Computed values

[r²SCAN] CaEu4N3 (calcium europium nitride) (R-3m): V/N = 22 A^3/atom
[GGA-PBE] Cs5GdO4 (cesium gadolinium oxide) (Cm): V/N = 30 A^3/atom
[r2SCAN+rVV10] Na4P2S7 (Fmm2): V/N = 22 A^3/atom
[r2SCAN+U] CsZnCoF6 (cesium zinc cobalt fluoride) (Imma): V/N = 15 A^3/atom
[r²SCAN] CaHfS2 (calcium hafnium sulfide) (P6_3/mmc): V/N = 19 A^3/atom
[vdW-DF-cx] PbIF (lead fluoroiodide) (P4/nmm): V/N = 26 A^3/atom; vs measured: volume 26.33 Å³/atom (293 K, diffraction)
[r²SCAN] LuW5B4 (lutetium tungsten boride) (Pmmn), non-spin-polarized: V/N = 12 A^3/atom
[r²SCAN] Cs3MnH5 (I4/mcm): V/N = 24 A^3/atom
[r2SCAN+rVV10] CsH (cesium hydride) (Cmcm): V/N = 28 A^3/atom; vs measured: CsH (Fm-3m): volume 32.40 Å³/atom (diffraction)
[r2SCAN+D4] GaGe2Br7 (C2/m): V/N = 33 A^3/atom
[r²SCAN] Sr-Tl-Bi compound Sr2Tl3Bi5 (Cmmm): V/N = 32 A^3/atom
[r²SCAN] Nb-Cr-Ni-Sn compound NbCrNi2Sn2 (P6_3/mmc): V/N = 16 A^3/atom
[r2SCAN+rVV10] RbNaTe3 (rubidium sodium telluride) (Cmc2_1): V/N = 36 A^3/atom
[r2SCAN+U] Cs2Ni2As2O3(AsO4)2 (P3): V/N = 17 A^3/atom
[r²SCAN] Li2CO3 (lithium carbonate) (Cmc2_1): V/N = 9 A^3/atom; vs measured: Li2CO3 (C2/c): volume 9.73 Å³/atom (diffraction)
[r²SCAN] RhZrNb2Se6 (rhodium zirconium niobium selenide) (P6_322): V/N = 21 A^3/atom
[r2SCAN+U] Co3MnO6 (cobalt manganese oxide) (R3): V/N = 9 A^3/atom
[r2SCAN+U] Li3Mn2(PO4)3 (P21/c): V/N = 11 A^3/atom
[r²SCAN] pyrochlore aluminium fluoride, non-spin-polarized: V/N = 14 A^3/atom; vs measured: AlF3 (R-3c): volume 10.92 Å³/atom (diffraction)
[r²SCAN] KTcAgH9 (P-6m2): V/N = 10 A^3/atom
[GGA-PBE] Li2SnF6 (lithium hexafluorostannate) (P-31m): V/N = 11 A^3/atom
[r²SCAN] K2Cu8S7 (potassium copper sulfide) (I-4m2): V/N = 18 A^3/atom
[r²SCAN] Zr-Al compound Zr5Al3 (I4/mcm): V/N = 21 A^3/atom
[r²SCAN] KLi4Eu2P4 (potassium lithium europium phosphide) (Immm): V/N = 20 A^3/atom
[r²SCAN] V5IrSi2 (P-4m2): V/N = 13 A^3/atom
[r2SCAN+U] Ba5Ni5F29 (barium nickel fluoride) (P1): V/N = 16 A^3/atom
[r2SCAN+U] Cr3TeO8 (Immm): V/N = 10 A^3/atom
[HSEsol] Cs2AgIBr2 (Pnma): V/N = 41 A^3/atom
[r²SCAN] Au4Al (P213): V/N = 17 A^3/atom; vs measured: volume 16.59 Å³/atom (diffraction)
[r²SCAN] Dy4Te3S4 (C2/m): V/N = 28 A^3/atom
[r2SCAN+rVV10] FeGa2S4 (iron thiogallate) (P-3m1): V/N = 20 A^3/atom; vs measured: volume 19.91 Å³/atom (diffraction)
[GGA-PBE] KBF4 (P6222): V/N = 19 A^3/atom; vs measured: KBF4 (Pnma): volume 13.90 Å³/atom (diffraction)